{"compound": "cobalt telluride (CoTe₂)", "space_group": "P6₃mc", "method": "HSE06 hybrid DFT", "calculated band gap in the presence of spin-orbit coupling [eV]": 0.00, "experiment": "CoTe2 (Pnnm): band gap 0 eV (a metal, no gap)"}
{"compound": "ordered Sr₂.₅Ca₀.₅Bi₂", "space_group": "C2/m", "method": "HSE06 hybrid DFT", "calculated band gap in the presence of spin-orbit coupling [eV]": 0.10}